Computed values

formula	symmetry	case	method	result	observed
AuCu5Sn6	P-3m1	In substituting for Sn (site 3 of 3), 16.7% In	PBE	lattice parameter a 4.212 Å; unit-cell edge length c 15.57 Å; average distance from the dopant site to its 6 nearest neighbors 2.788 Å; per-atom volume change ΔV/V0 -0.773 %	-
Ge3Sn	Cm, #8	-	LDA	lattice parameter a 7.163 Å; b-axis length 4.136 Å; unit-cell edge length c 7.171 Å; calculated density 5.582 g/cm³; avg. NN distance rNN 2.485 Å; mean bond length at the Sn site for 4-fold coordination 2.585 Å	-
L12 Cu3Pd	Pm-3m, #221	-	PBE	lattice parameter a 3.714 Å; calculated density 9.627 g/cm³; avg. NN distance rNN 2.626 Å; shortest interatomic distance 2.626 Å	a = 3.722 Å (L1_2)
Cr3Si-type RhNb3	-	-	PBE	lattice parameter a 5.159 Å	a = 5.137 Å (A15)
In2NAs	R3m, #160	-	PBEsol	lattice parameter a 3.861 Å; unit-cell edge length c 19.78 Å	-
VSi2	P3112, #151	-	r2SCAN	lattice parameter a 4.530 Å; unit-cell edge length c 6.325 Å	-
NiCrAs	P-62m, #189	-	PBE	lattice parameter a 6.215 Å; unit-cell edge length c 3.624 Å	a = 6.102, c = 3.654 Å (diffraction)
Sn3PbO8	Cmmm, #65	-	PBEsol	lattice parameter a 6.815 Å; b-axis length 6.835 Å; unit-cell edge length c 6.531 Å	-
TiNb4N5	I4/mmm, #139	-	PBE	lattice parameter a 3.095 Å; unit-cell edge length c 22.11 Å; calculated density 7.677 g/cm³; avg. NN distance rNN 2.157 Å; shortest interatomic distance 2.064 Å	-
WMo3STe7	P3m1	-	rev-vdW-DF2	lattice parameter a 3.488 Å; unit-cell edge length c 27.69 Å	-
Al2Ga3Sb5	I-4m2, #119	-	PBE	lattice parameter a 4.414 Å; unit-cell edge length c 30.91 Å	-
CoNi3Si8	Cmmm	Ge substituting for Si (next to 2 Co, 2 Ni and 6 Si), 12.5% Ge	PBEsol	lattice parameter a 7.629 Å; b-axis length 10.76 Å; unit-cell edge length c 3.818 Å; average distance from the dopant site to its 10 nearest neighbors 2.561 Å; per-atom volume change ΔV/V0 2.195 %	-